Calculated properties

SnZn7Mg2PbTeO16 (No. 20) by r2SCAN → shear modulus 62 GPa, Young's modulus 163 GPa
SnHfOs2 (No. 225) by r²SCAN+rVV10 → net magnetic moment 0.00 μB per atom
BiNaS2 (No. 12) by HSE06 with spin-orbit coupling → computed band gap 0.64 eV [observed: BiNaS2 (alloy, Fm-3m): band gap 1.4 eV (nanostructure, optical absorption)]
Rb3Nb8O12 (I4/mmm), (001) surface by PBEsol → work function 1.53 eV
HfCaO3 (No. 148) by HSE06 → computed least direct gap 6.74 eV, computed band gap with spin-orbit coupling 6.66 eV
HfCs2O3 (No. 63) by r2SCAN → net magnetic moment 0.00 μB per atom
Ba3Sr9Bi4Br12 (Pmmm) by r2SCAN → volume 40.7 Å³ per atom
In3SbSe3 (Pnma) by r²SCAN+rVV10 → density 6.00 g/cm³, energy above competing phases 6 meV/atom, cohesive energy 3.25 eV/atom
TlSc2InTe4 (R-3m) by HSE06 → computed band gap 0.00 eV
NiMnIn2O6 (P21/c) by r²SCAN+U → bulk modulus 194 GPa
SrB6O10 (No. 4) by r2SCAN → formation energy -2.73 eV per atom
VNi15Si8O32 (No. 166) by r²SCAN+U → density 5.27 g/cm³, energy above competing phases 16 meV/atom
Al4Ra (No. 139), elements: metals by r2SCAN → energy of the cheapest swap of two unlike atoms 4.19 eV
InIrCa4 (No. 2) by r2SCAN → shear modulus 13 GPa, Young's modulus 35 GPa
(131) CrB-type PtHf surface by r2SCAN → work function 3.81 eV
Sn2SrTeSe2 (No. 164) by r²SCAN+rVV10 → volume 30.0 Å³ per atom
CaCu5 (P6/mmm) by r2SCAN → volume 14.7 Å³ per atom
Pt8Hf7ScGe8 (No. 216), neutral hafnium vacancy, Hf-rich limit by r2SCAN → formation energy 4.71 eV
(100) Sn16MoGe15Si31As surface (No. 1) by r2SCAN → surface energy 1.02 J/m²
Ag6GeO8S (No. 141) by r2SCAN → volume 13.9 Å³ per atom [observed: volume 14.42 Å³/atom (diffraction)]
κ-Ga2O3 (Pna21), interstitial H by a hydrogen-like model (on r²SCAN's band mass) (remark: a hydrogen-like estimate) → interstitial hydrogen's donor level below the conduction-band bottom, by HSE06 0.01 eV, defect's deepest level by HSE06, from the nearer band edge 0.01 eV
NiPdSb2 (P-3m1), (01-12) surface, no spin by r²SCAN+rVV10 → surface energy 1.09 J/m²
(213) Zn14CuTlS16 surface (No. 121) by r2SCAN (remark: perhaps lowered by a distortion) → surface energy 0.71 J/m²
In3Ga5O9N2 (P3m1) by HSE06 → formation energy -1.52 eV per atom
PaO(BO3) (Amm2), (010) surface by r²SCAN+rVV10 → ionization potential 7.36 eV
(012) Zn3La3As3N2 surface (No. 59) by r²SCAN+rVV10 → surface energy 0.78 J/m²
(113) W7Ta surface (No. 123) by r2SCAN → surface energy 3.82 J/m²
HgCa6I12 (No. 148) by r2SCAN → hole mass in the heaviest direction 31.51 mₑ, holes' distance to the next band at their edge 0.34 eV, holes' least distance to the next band, among the states near their edge 0.23 eV, distance from the holes' edge to the other spin's 0.00 eV
SnRbGeSiP3 (No. 36) by r²SCAN+rVV10 → volume 26.1 Å³ per atom
enargite Cu3AsS4 by r²SCANh → formation energy -0.32 eV per atom [observed: formation enthalpy -179 kJ/mol (enargite, 298.15 K)]
Hg4Mg11GeTe16 (No. 21), start: r²SCAN by GW (G₀W₀@r²SCAN) → computed band gap 1.07 eV
Nb5WPb2 (P4mm) by r2SCAN → formation energy 0.13 eV per atom